- Mo5Ta (P-3m1), (10-10) surface plane, 7.7 Å film: HSEsol+SOC calculated energy band gap 0.00 eV
- Al5In2P5As2 (R3m): optB88-vdW calculated largest energy gap near the Fermi level 1.163 eV, calculated occupied-unoccupied gap 1.163 eV
- TiSn2O4 (P42/mbc), As_O (next to 1 Sn and 2 Ti), 1 in 16: PBEsol calculated largest energy gap near the Fermi level 0.414 eV, calculated occupied-unoccupied gap 0.000 eV; vs experiment: undoped TiSn2O4 (P42/mbc): band gap 1.5 eV (powder, surface photovoltage spectroscopy)
- alpha-BiSeO3Cl: r²SCAN cell parameter a 6.537 Å, b lattice parameter 7.999 Å, length of lattice vector c 8.649 Å; vs experiment: a = 6.353, b = 7.978, c = 8.651 Å (single crystal, 295 K, single-crystal X-ray diffraction, on the paper's own axes)
- CoLi2GeS4 (Pc), Te_S (site 1 of 4), 1 in 16: r2SCAN+rVV10 total magnetic moment per cell 12 μ_B, largest single-site spin moment (m_max) 2.459 μ_B
- CoInSb (F-43m), In_i×, 24-atom cell: rev-vdW-DF2 DOS near E_F (about ±0.4 eV) 0.500 states/eV per atom
- ZrTi3Se8, sheet: LDA (remark: doubtful: the k-points may have missed a band edge, or a crossing of bands) valence band maximum below the vacuum level 5.56 eV
- Ga2Al3PAs4 (R3m), neutral As vacancy (site 4 of 4), 70-atom cell, from the pure elements: HSE06 E_f 4.33 eV
- CuAu2 (I4/mmm), Ni_Au, 1 in 18: r²SCAN substitution energy E_sub 0.43 eV
- In2Zr (I41/amd), (001) surface plane, 20.3 Å film: LDA (remark: doubtful: it includes the strain energy of another functional's geometry) specific surface energy 1.30 J/m²
- Pd5ScSi (P4/mmm), Ni_Si, 1 in 4: r²SCAN DOS near E_F (about ±0.4 eV) 0.445 states/eV per atom, spin polarization around the Fermi energy -19.30 %, total magnetic moment per cell 1.279 μ_B, largest single-site spin moment (m_max) 1.004 μ_B
- ZrSnS4 (Pmc21), sheet, 1 layer: HISS valence band maximum below the vacuum level 7.72 eV